Calculated properties

| crystal | symmetry | case | method | remark | result | lab value |
|---|---|---|---|---|---|---|
| YAlSi | No. 63 | - | WC | doubtful: it includes the strain energy of another functional's geometry | energy of formation -0.71 eV/atom | - |
| ordered Zr0.5Ti0.5Se2 | No. 10 | - | PBE+D3(BJ) | - | lattice constant a 5.928 Å; lattice constant b 3.613 Å; lattice constant c 6.265 Å | - |
| GaTe | - | neutral gallium on the tellurium site in a sheet, 36-atom supercell | DFT-PBE | doubtful | work function 4.84 eV | - |
| Be4TiV | No. 216 | neutral titanium vacancy, 24-atom supercell | DFT-PBEsol | - | density of states within about 0.4 eV of the Fermi level 0.815 states/eV per atom; net spin moment of the cell 0.004 μB; largest spin moment on one atom 0.001 μB | - |
| TiHf2NbO8 | No. 47 | neutral hafnium vacancy (site 1 of 2), 36-atom supercell | optB88-vdW | - | density of states within about 0.4 eV of the Fermi level 0.164 states/eV per atom | - |
| ordered W0.5Mo0.5O3 | No. 4 | - | DFT (r2SCAN) | - | volume 13.7 Å³/atom | - |
| NiAs-type MgS | No. 194 | manganese atom occupying a magnesium lattice site, 1/18 substitution | DFT-PBE | doubtful | net spin moment of the cell 5 μB; largest spin moment on one atom 4.315 μB | - |
| ordered CdS0.25Se0.75(010) surface | No. 8 | 6.4 Å slab | DFT-PBEsol | - | mean distance to the nearest neighbour 2.539 Å; distance between the film's outermost nuclei 4.639 Å; shortest distance between two atoms 2.446 Å | - |
| ordered W0.25Mo0.75N | No. 187 | neutral molybdenum vacancy (site 1 of 2), 32-atom supercell | DFT-PBE | - | mean outward shift of the defect site's first shell of neighbours 0.028 Å; largest shift of a host atom 0.182 Å | - |
| ordered Hf0.5Ti0.5H2 | No. 166 | - | DFT-PBE | - | energy of formation -0.47 eV/atom | - |
| Ga6PAs5 | Cm | (010) surface, 12.1 Å film | DFT-PBE | - | surface energy 0.57 J/m2 | - |
| thortveitite (Sc2Si2O7) | - | - | DFT (LDA) | - | energy of formation -3.57 eV/atom | - |
| rock salt YSb(001) surface | - | 18.6 Å slab | DFT (r2SCAN) | - | work function 4.16 eV | - |
| NiAs-type BiNi(10-10) surface | - | 14.2 Å slab | DFT-PBE | - | theoretical band gap 0.00 eV | bulk BiNi (B8_1, P63/mmc): band gap = 0 eV (a metal, no gap) |
| LaSi2NbO8 | I-4m2 | (100) surface, 10.3 Å film | DFT-PBE | doubtful: it includes the strain energy of another functional's geometry | surface energy 0.33 J/m2 | - |
| AlAs | Cmc21 | - | GFN1-xTB (tight binding) | - | volume 21.7 Å³/atom | AlAs (F-43m): volume = 22.67 Å³/atom (diffraction) |
| BO2N | Pmm2 | sheet, 1 layer | PBE+D4 | doubtful | electron affinity 7.21 eV | - |
| In3P2As | No. 156 | neutral indium vacancy (next to 4 P), vs. pure elements, 24 atoms/cell | DFT-PBEsol | doubtful | defect formation energy 3.93 eV | - |
| In2S2Se(100) surface | No. 5 | 14.8 Å slab | r2SCAN+D3(BJ) | - | electron affinity 5.34 eV | - |
| ordered Cs0.25K0.75HgSb | No. 10 | - | PBEsol+D3 | doubtful: it relaxed to a cell whose proportions differ from the given one's by over 8% | shear modulus (Hill average) 17.09 GPa; Young's modulus (Hill average) 42.05 GPa | - |
| Ga6P2NAs3 | P31m | - | DFT (r2SCAN) | doubtful: the gap is so narrow that the bands may be inverted | mean electron mass 0.09 m_e | - |
| PtPd2NiSi3Ge | No. 6 | - | DFT-PBE | - | volume 15.0 Å³/atom | - |
| GaAl2Sb3 | No. 156 | neutral antimony vacancy (next to 4 Al), vs. pure elements, 24 atoms/cell | DFT-PBEsol | - | defect formation energy 3.23 eV | - |
| TiNbCN(110) surface | No. 123 | 8.8 Å slab | DFT-PBE | - | density of states within about 0.2 eV of the Fermi level 0.411 states/eV per atom | - |
| TlBi | F-43m | (110) surface, 4.8 Å film | r2SCAN+SOC | doubtful: it includes the strain energy of another functional's geometry | surface energy 0.22 J/m2 | - |
| Al | Fm-3m | neutral C interstitial, 27-atom cell, from the pure elements | DFT (r2SCAN) | doubtful: it includes the strain energy of another functional's geometry | defect formation energy 1.33 eV | - |
| Ba2TiMnSb4(100) surface | No. 119 | 11.1 Å slab | DFT-PBE | doubtful | density of states within about 0.2 eV of the Fermi level 0.650 states/eV per atom; spin polarisation near the Fermi level -40.67 %; largest spin moment on one atom 3.596 μB | - |
| PtNiGe2 | Pmc21 | (010) surface, 12.1 Å film | r2SCAN+rVV10 | - | work function 4.82 eV | - |
| CsPbICl2 | No. 123 | - | DFT-PBE | - | bulk modulus 19 GPa | - |
| ordered Sn0.5Ge0.5N(010) surface | No. 46 | 11.5 Å slab | HSE06@PBE | - | theoretical smallest direct gap 1.628 eV | - |
| Zr2TaNbN4 | Pmm2 | Bi substituting for Nb, 1 in 4 | DFT-PBEsol | - | density of states within about 0.4 eV of the Fermi level 0.340 states/eV per atom | - |
| TiNb3C4 | Pm-3m | - | MACE-MPA-0 (machine-learned potential) | - | volume 11.1 Å³/atom | - |